Computed values

* CdZrN2 (P3m1): r²SCAN bulk modulus 175 GPa
* wurtzite BeTe (P63mc): GGA-PBEsol bulk modulus 60 GPa [lab value: BeTe (zinc blende (B3), F-43m): bulk modulus = 66.8 GPa (powder, 300 K)]
* Zn3NbAu4 (P4/mmm): HSE bulk modulus 137 GPa
* ZnMg4Se2Te3 (C2/m): PET-OMat-S (machine-learned potential) bulk modulus 32 GPa
* Ag7Al (Fm-3m): PET-OMAD-S (machine-learned potential) bulk modulus 113 GPa
* LiBiSi2O6 (R3): CHGNet 0.3.0 (machine-learned potential) bulk modulus 177 GPa
* TiZnIn (P63/mmc): r²SCAN bulk modulus 105 GPa
* NbWMn2 (P4/mmm), P4/mmm ordering, 67% unlike pairs: MACE-MPA-0 (machine-learned potential) bulk modulus 260 GPa
* PtPd2Ga (P4/mmm): PET-OMat-S (machine-learned potential) bulk modulus 175 GPa
* Sr2AgZn2Sb3 (P6_3/mmc), at 0.5 gigapascals: GGA-PBEsol bulk modulus 50 GPa
* Ta5WSi8 (Amm2): PET-OMAD-S (machine-learned potential) bulk modulus 183 GPa
* V2AlO6 (C2/m): SevenNet-l3i5 (machine-learned potential) (remark: doubtful: it relaxed to a cell whose proportions differ from the given one's by over 8%) bulk modulus 24 GPa
* Au5In (R32): PET-OMat-S (machine-learned potential) bulk modulus 116 GPa
* Cr3Ti4 (I4/mmm): PET-OMat-S (machine-learned potential) bulk modulus 129 GPa
* MgBeMn2Te4 (R3m): GGA-PBEsol (remark: not the ground state) bulk modulus 43 GPa
* TiCo7 (P-6m2): EAM (force field) bulk modulus 171 GPa